We ran PBEsol on AgSb [P2_1/m] and found that its volume is 22 Å³ per atom.
We ran r²SCAN on Sr4Ca2Pt3Li3 [P1] and found that its volume is 31 Å³ per atom.
Experimentally, CeO2 (Fm-3m) has a volume of 13.20 Å³/atom (diffraction). We ran r²SCAN on cubic CeO2 and found that its volume is 13 Å³ per atom.
When HfTa3Sb4 [R3] is calculated with PBEsol, the volume is 20 Å³ per atom.
When Sr3AsBi [Pmmn] is calculated with PBEsol, the volume is 35 Å³ per atom.
When FeSbO4 [Cmmm] is calculated with PBEsol (remark: doubtful: it relaxed to a cell whose proportions differ from the given one's by over 8%), the volume is 11 Å³ per atom.
When Sc3PTe [P2_1/m] is calculated with PBEsol, the volume is 21 Å³ per atom.
We ran PBEsol on Pd7Ni5 [C2/m] and found that its volume is 13 Å³ per atom.
We ran r²SCAN+rVV10 on GeSb2Te4 [R3m] and found that its volume is 31 Å³ per atom.
We ran SevenNet-0+D3(BJ) (machine-learned potential) on BiLaO4 [C2/c] and found that its volume is 15 Å³ per atom.
When Zn2Mg2Hg2SSe5 [Cm] is calculated with PBEsol, the volume is 25 Å³ per atom.
When Cd2Ag3CuGe2Se4Te4 [P1] is calculated with r²SCAN, the volume is 28 Å³ per atom.